When monoclinic AlGa3In2Sb2As4 in Cm is calculated with DFT (r2SCAN), the crystal density is 5.247 g/cc, the mean NN distance is 2.526 angstrom, the lattice parameter a is 21.91 angstrom, the lattice parameter b is 4.212 angstrom, the unit cell dimension c is 6.919 angstrom and the conventional-cell β is 90.10 deg.
When a sheet of WMoO6 in Pmn21 (2 layers) is calculated with rev-vdW-DF2, the direction-averaged hole mass mh (harmonic mean) is 1.213 m0.
When the point defect As_Se in a sheet of niobium diselenide (with 12.5% arsenic) is calculated with DFT (r2SCAN) (remark: doubtful), the vacuum work function is 5.64 eV.
We ran HSE06@PBE on the (11-20) surface of InGaS3 in R3c (6.4 Å film) and found that its calculated Eg (direct) is 2.040 eV. Measurements on bulk InGaS3 (P61) find a band gap of 2.73 eV (imaging spectroscopic ellipsometry).